Formula & Symmetry & System & Method & Remark & Result & expt. \\
\hline
Ag$_2$Ba$_2$CTe & P$\bar{6}$m2, No. 187 & cell parameters taken from Ba$_2$Ag$_2$CSe & revPBE+D3(BJ) & doubtful: the gap is so narrow that the bands may be crossed or inverted & calculated lowest direct band-gap energy E$_{dir}$ 0.153 eV & - \\
Sn$_2$Cs$_2$Cl$_3$Br$_3$ & P4mm, No. 99 & under biaxial strain of -0.8% in the (110) plane & LDA & - & hole effective mass (harmonic mean over directions) 0.121 m0 & - \\
MoPAs & Cm, No. 8 & +1.6% uniaxial strain parallel to [100] & PBE & - & average DOS within approximately ±0.2 eV of the Fermi level 0.332 states/eV per atom; ΔE vs. the undeformed cell 3.619 meV/atom; uniaxial normal stress (compression negative) 4.381 GPa & - \\
MgPbZr2S6 & Pmm2 & -0.5% biaxial strain in the (100) plane & PET-OMAD-S (machine-learned potential) & - & V/N 27.1 Å^3/atom & - \\
MoWSSe$_3$ & P3m1, No. 156 & - & PBE+D3(BJ) & - & formation energy per atom -0.69 eV per atom & - \\
Ru$_2$SrBaO$_6$ & Imm2, No. 44 & - & PBEsol & - & a 5.567 Å; b-axis lattice constant 7.875 Å; c lattice constant 5.610 Å; theoretical density 7.064 g/cc; mean NN distance 2.099 Å; distance from oxygen to the closest atom in its first coordination shell 1.980 Å & - \\
SiGe & P$\bar{6}$m2, No. 187 & under biaxial strain of -0.5% in the (10$\bar{1}$0) plane & LDA & - & calculated lowest direct band-gap energy E$_{dir}$ 0.617 eV & - \\
Ni$_4$CoSi$_{10}$ & Immm, No. 71 & +3% uniaxial strain parallel to [001] & PBE & - & calculated bandgap 0.00 eV & - \\
trigonal Se & P3121 & - & TPSS & - & wavenumber of the lowest-lying optical phonon at the Brillouin zone centre (negative if imaginary) 100.2 cm^-1 & - \\
Al$_2$SeS & P$\bar{6}$m2, No. 187 & under biaxial strain of -0.75% in the (0001) plane & PBE+D3(BJ) & - & a 3.610 Å; c lattice constant 16.09 Å; theoretical density 3.018 g/cc; mean NN distance 2.374 Å; distance from aluminum to the closest atom in its first coordination shell 2.329 Å; maximum distance from Al to its first-shell neighbors 2.571 Å & - \\
Mo$_2$W$_2$S$_7$Se & - & 2D form, +2% in-plane biaxial strain & GFN1-xTB (tight binding) & - & hole effective mass (harmonic mean over directions) 1.041 m0; ΔE vs. the undeformed cell 8.867 meV/atom; mean in-plane 2D stress (positive = tensile) 2.241 N/m & - \\
LaH$_2$F & P6/mmm, No. 191 & - & PBE & - & calculated bandgap 2.48 eV & - \\
Zn2Sn3O8 & P63mc & -3% biaxial strain in the (0001) plane & rigid-ion Morse (force field) & - & ΔE vs. the undeformed cell 23.53 meV/atom; mean in-plane stress (negative in compression) -10.72 GPa & - \\
C15 V$_2$Ta & - & - & PET-OMAD-S (machine-learned potential) & - & V/N 14.6 Å^3/atom & volume = 15.29 Å³/atom (diffraction) \\
GeBi$_2$Te$_4$ & R3m, No. 160 & (0001) in-plane biaxial strain of +3%, no out-of-plane cell relaxation & r²SCAN+rVV10 & - & ΔE vs. the undeformed cell 16.15 meV/atom; mean in-plane stress (negative in compression) 2.474 GPa & - \\
SnTiPbSrO$_6$ & Pmm2, No. 25 & under biaxial strain of -1.5% in the (001) plane & LDA & - & maximum distance from Sr to its first-shell neighbors 3.000 Å; lattice strain perpendicular to the (001) planes 1.425 % & - \\
AuLi$_2$Ge & F$\bar{4}$3m, No. 216 & cell parameters taken from Li$_2$AuSn & PBEsol & - & wavenumber of the lowest-lying optical phonon at the Brillouin zone centre (negative if imaginary) 84.55 cm^-1 & - \\
rock-salt SnSb & - & - & LAK & - & mean Fermi speed 13.52 10⁵ m/s; Hill-averaged shear modulus G$_H$ 27.25 GPa; Young's modulus E in the Hill approximation 67.84 GPa; C11 99.81 GPa; C12 16.55 GPa; C44 20.39 GPa & - \\
rutile SnO$_2$ & - & +1.5% uniaxial strain parallel to [001] & MACE-MPA-0 (machine-learned potential) & without LO-TO splitting & highest Γ-point phonon frequency 705 cm^-1 & unstrained SnO2 (rutile (cassiterite), P42/mnm): highest zone-centre phonon = 773 cm⁻¹ (Raman) \\
Tl$_3$AsSe$_3$ & R3m, No. 160 & under biaxial strain of +1% in the (10$\bar{1}$0) plane & WC & - & calculated lowest direct band-gap energy E$_{dir}$ 0.373 eV & unstrained Tl3AsSe3 (R3m): band gap = 1.3 eV \\
NbFePb$_2$O$_6$ & Pmm2, No. 25 & AFM stacking of FM (001) layers & PBEsol+U & doubtful: it includes the strain energy of another functional's geometry & ΔE relative to the FM-initialized calculation -202.7 meV per Fe atom & - \\
B2 ZnY & - & - & PBEsol & doubtful & average DOS within approximately ±0.2 eV of the Fermi level 1.145 states/eV per atom; mean Fermi speed 2.934 10⁵ m/s & - \\
WTiO$_5$ & Pm, No. 6 & -2.4% uniaxial strain parallel to [001] & PBEsol & - & maximum distance from W to its first-shell neighbors 2.115 Å; average transverse strain 0.395 % & - \\
zinc-blende ZnSe & F$\bar{4}$3m, No. 216 & - & PBE+D3(BJ) & - & formation energy per atom -0.66 eV per atom & formation enthalpy = -163 kJ/mol (298 K) \\
Al$_3$YO$_6$ & R$\bar{3}$, No. 148 & - & MACE-MPA-0+D3(BJ) (machine-learned potential) & - & V/N 11.1 Å^3/atom & - \\
TlV$_8$O$_{13}$ & P1, No. 1 & - & PBE+U & - & net magnetic moment μ 0.04 μB per atom & - \\
GaPO$_4$ & I$\bar{4}$, No. 82 & +3.6% axial strain along [110] at fixed cross-section & LDA & - & calculated lowest direct band-gap energy E$_{dir}$ 4.872 eV & unstrained GaPO4 (P3121): band gap = 7.1 eV \\
CoMn$_3$ & P4/mmm, No. 123 & - & PBE & doubtful & a 4.053 Å; c lattice constant 2.848 Å; theoretical density 7.943 g/cc; mean NN distance 2.477 Å; distance from manganese to the closest atom in its first coordination shell 2.477 Å; maximum distance from Mn to its first-shell neighbors 2.477 Å & - \\
IrLaSi$_3$ & I4mm, No. 107 & under biaxial strain of -1.5% in the (110) plane & MACE-MPA-0 (machine-learned potential) & without LO-TO splitting & highest Γ-point phonon frequency 379 cm^-1 & - \\
Ti$_2$SiGe & C2/m, No. 12 & under biaxial strain of -1.2% in the (010) plane & r²SCAN+rVV10 & - & calculated bandgap 0.00 eV & - \\
ZrCl$_4$ & P2/c, No. 13 & - & HSE06@PBE & - & calculated lowest direct band-gap energy E$_{dir}$ 5.194 eV & - \\
CuPt-type AgPt & - & - & PBEsol & - & average DOS within approximately ±0.2 eV of the Fermi level 0.419 states/eV per atom; mean Fermi speed 8.112 10⁵ m/s & - \\